At the DFT-PBEsol level, lead metaniobate [Pmma] shows a calculated smallest direct gap of 2.420 eV.

At the HSE06+D3(BJ) level, lutetium sulfide [Pnma] shows a calculated smallest direct gap of 1.462 eV.

According to DFT-PBEsol, chromium(III) sulfide [R-3c] (remark: doubtful: the gap is so narrow that the bands may be crossed or inverted) has a calculated smallest direct gap of 0.062 eV. Experimentally, Cr2S3 (R-3) has a band gap of 0.98 eV (powder, UV-Vis absorption).

According to GLLB-SC, BaNa2GeSSe3 [Cm] ((001) biaxial strain, ε = -1%) has a calculated smallest direct gap of 3.353 eV.

At the DFT-r2SCAN level, MgAg2SiSe4 [I-42m] shows a calculated smallest direct gap of 1.270 eV.

According to DD-r2SCANH, alpha-carbon tetrafluoride [C2/c] (external pressure of 3 GPa) has a calculated smallest direct gap of 17.46 eV.

According to HSE06+D3, CCl3F3Ge [C2/m] has a calculated smallest direct gap of 6.468 eV.

At the r2SCAN0 level, C18H10Cl2O2Te2 [P-1] shows a calculated smallest direct gap of 2.305 eV.

At the GW (G₀W₀@r2SCAN) level, SiH8 [I-4m2] (external pressure of 1 GPa) shows a calculated smallest direct gap of 10.92 eV.

According to r2SCANh, RbYIn2I6 [R3] has a calculated smallest direct gap of 3.419 eV.

According to evGW@r2SCAN, C14H14N4O6 [P-1] has a calculated smallest direct gap of 5.521 eV.

At the DFT-HSE06 level, Zr2N2O [C2/m] ((100) biaxial strain, ε = +3%) shows a calculated smallest direct gap of 2.917 eV.